In experiments on Al0.75Ga0.25N (alloy, wurtzite, P63mc), the band gap is 5.25 eV (film, 300 K, deep-UV photoluminescence). Calculations on GaAl3N4 (Pmm2) with GW (G0W0 from PBEsol) yield a calculated min. direct gap of 4.683 eV.
Calculations on ordered In0.25Ga0.25Al0.5Sb (P3m1, trigonal) ((0001) in-plane biaxial strain of -3%) with PBEsol yield a lowest zone-centre optic mode frequency (negative when imaginary) of 22.19 cm-1.
With PBE0, we obtain for Sr3ZrTi2O9 (P4/mmm, tetragonal) a calculated min. direct gap of 4.313 eV.
With SevenNet-l3i5 (machine-learned potential), we obtain for In2CO (R3m, rhombohedral) a lowest zone-centre optic mode frequency (negative when imaginary) of 80.14 cm-1.
In the lab, Sr2Si (Pnma) shows a volume of 33.35 Å³/atom (diffraction). Calculations on antifluorite distrontium silicide with BLYP+D3(BJ) yield an average volume per atom of 35.5 Å3/atom.
Calculations on CoNiV4O12 (C2) with PBE+U yield a maximum atom-resolved spin moment of 2.720 μB.
With PBE, we obtain for β-cristobalite silica (Fd-3m, cubic) ((110) in-plane biaxial strain of -1%) an E_strained − E_unstrained of 2.908 meV/atom and a mean in-plane normal stress in the tension-positive convention of -2.520 GPa.
With PBEsol, we obtain for Fe3CoNi2 (P4/mmm) an electronic density of states near the Fermi level (within about 0.2 eV) of 0.894 states/eV per atom, a spin polarization ratio near the Fermi energy of -51.93 % and a maximum atom-resolved spin moment of 2.641 μB.
With revTPSS, we obtain for AuCuAl (P3m1, trigonal) (under 9 GPa) a calculated energy gap of 0.00 eV.
Calculations on a sheet of WMoSe3Te (+1.5% uniaxial strain in its plane, at right angles to a shortest lattice vector) with PBE yield a lattice constant a of 3.363 angstrom, a unit-cell parameter b of 5.926 angstrom, a mean nearest-neighbour (NN) spacing of 2.578 angstrom, a thickness t measured between outermost atomic centres of 3.542 angstrom, a distance from tellurium to the closest atom in its first coordination shell of 2.715 angstrom and a longest Te–neighbour distance in the first coordination sphere of 2.737 angstrom.
Calculations on EuLa4Zn2Bi (I4/mcm, tetragonal) with PBE+U yield a net magnetic moment μ of 0.93 μB/atom.
With PBE+D3(BJ), we obtain for Li2P3 (C2/m, monoclinic) a calculated energy gap of 0.84 eV.